First-principles data

silver chloride Ag2Cl3 (R-3c)
functional: DFT-LDA
V/N: 21 A^3/atom

TaMo3S6Se2 (Pm)
functional: PBE+D3(BJ)
minimum first-shell distance around Ta: 2.433 Å
maximum first-shell bond length around tantalum: 2.564 Å

lead zirconium tin oxide Pb2ZrSnO6 (Amm2), -2.25% isotropic strain within the (100) plane
functional: DFT (PBE)
hole effective mass (harmonic mean over directions): 0.532 m_0

layered lithium niobite, ε_biax = +2% in the (11-20) plane, all other strains zero
functional: HSE06@PBE
calculated minimum vertical band gap: 2.233 eV

Ga3AlP3Sb (Pmm2)
functional: DFT-LDA
ΔHf: -0.3 eV atom⁻¹

tetragonal FeTe (P4/nmm)
functional: rev-vdW-DF2
lattice constant a: 3.616 Å
unit cell dimension c: 6.474 Å
mass per unit volume: 7.198 g/cm3
mean nearest-neighbor separation: 2.566 Å
measured: a = 3.826, c = 6.292 Å (powder XRD), density 6.8 g/cm³ (tetragonal, 298 K)

NbCo6Ge3Si3 (P6mm), under +3% shear between [0001] and [1-100]
functional: DFT (PBEsol)
mean nearest-neighbor separation: 2.341 Å
minimum first-shell distance around Nb: 2.522 Å
maximum first-shell bond length around niobium: 3.170 Å

barium aluminum zirconium oxide BaAl2ZrO6 (I-42m)
functional: DFT (PBE)
mass per unit volume: 5.667 g/cm3
mean nearest-neighbor separation: 2.038 Å
lattice constant a: 5.386 Å
unit cell dimension c: 7.647 Å
⟨dNN⟩ (Ba site, 20-fold coordination): 2.963 Å

zirconium germanate (I41/a)
functional: DFT (PBEsol)
εs: 19

LuGa2AlS6 (R3)
functional: DFT (PBE)
hole effective mass (harmonic mean over directions): 1.192 m_0

Na2TaNbO6 (R3), -2% biaxial strain in the (0001) plane
functional: DFT (PBE)
V/N: 13 A^3/atom

K2Li2TeSe3 (P3m1), at 0.5 GPa
functional: DFT (PBE)
remark: doubtful
hole effective mass (harmonic mean over directions): 1.163 m_0

chromium(III) chloride, isolated sheet, under an in-plane biaxial strain of +1.5%
functional: SevenNet-l3i5 (machine-learned potential)
E(ε) − E(0): 2.750 meV/atom
avg. in-plane σ2D (tension > 0): 0.728 N/m

cesium magnesium fluoride (Pm-3m)
functional: DFT (PBE)
lattice constant a: 4.251 Å
mass per unit volume: 4.631 g/cm3
mean nearest-neighbor separation: 2.302 Å

rhombohedral antimony triiodide, P = 4 GPa
functional: GLLB-SC
calculated energy band gap: 2.7 eV
measured: SbI3 (R-3) at ambient pressure: band gap 2.2 eV

Sc2Se3 (Pnma)
functional: revTPSS
CBM effective mass: 0.68 m_0

germanium dioxide (C2/c)
functional: DFT (PBE)
V/N: 17 A^3/atom
measured: GeO2 (P42/mnm): volume 9.26 Å³/atom (diffraction)

CdZnTe2 (Pmn21), -1% biaxial strain in the (001) plane
functional: HSE06@PBE
calculated energy band gap: 1.6 eV

aluminum tungsten nitride AlWN2 (P-6m2), with the lattice vectors of VWN2
functional: r2SCAN meta-GGA
calculated energy band gap: 0.0 eV

TiPBr (P3m1), ε_biax = -1.5% in the (0001) plane, all other strains zero
functional: DFT-LDA
calculated minimum vertical band gap: 1.111 eV

tungsten rhenium sulfide WReS4, isolated sheet
functional: DFT-LDA
vacuum work function: 4.5 eV

Sb2Se2Te, isolated sheet, under an in-plane biaxial strain of -1.6%
functional: HSE06@PBE
calculated energy band gap: 1.1 eV

hafnium tantalum niobium germanide HfTa2Nb2Ge5 (R3m)
functional: r2SCAN meta-GGA
ΔHf: -0.2 eV atom⁻¹

tantalum nitride (I41md)
functional: r2SCAN meta-GGA
lattice constant a: 2.901 Å
unit cell dimension c: 10.24 Å
mass per unit volume: 15.02 g/cm3
mean nearest-neighbor separation: 2.215 Å
minimum first-shell distance around Ta: 2.215 Å
maximum first-shell bond length around tantalum: 2.254 Å
measured: TaN (hexagonal): density 14.36 g/cm³ (X-ray density)

VCuBr2F (P2/m)
functional: r2SCAN meta-GGA
magnetic moment per atom: 0.6 μB per atom

hafnium titanium molybdenum silicide Hf2TiMoSi4 (Pmmm)
functional: PET-OMAD-S (machine-learned potential)
V/N: 16 A^3/atom

ordered In0.5Ga0.5Sb (P3m1)
functional: SevenNet-l3i5 (machine-learned potential)
ΔHf: -0.1 eV atom⁻¹

WO3 (Cmcm), +3.6% uniaxial strain along [001], other dimensions held
functional: r2SCAN meta-GGA
CBM effective mass: 0.35 m_0
measured: unstrained WO3 (P21/c): electron mass 0.9 m_e (298 K, approximate value)

Si4GeC2Sn (Cm)
functional: DFT (PBE)
density of states within about 0.4 eV of the Fermi energy: 0.226 states/eV per atom
energy per atom referenced to the Pm-ordered phase with 71% unlike pairs: 101.3 meV/atom

Sn2Si5Ge7 (Imm2), Imm2 site ordering, fraction of unlike pairs = 48%
functional: B3LYP
remark: doubtful: it includes the strain energy of another functional's geometry
energy per atom referenced to the Imm2-ordered phase with 29% unlike pairs: -5.520 meV/atom

Si2CGe (Pmn21)
functional: DFT (PBEsol)
maximum first-shell bond length around carbon: 1.975 Å

ordered Mg0.25Zn0.75S (Pm-3m)
functional: DFT (PBEsol)
remark: doubtful
density of states within about 0.2 eV of the Fermi energy: 0.090 states/eV per atom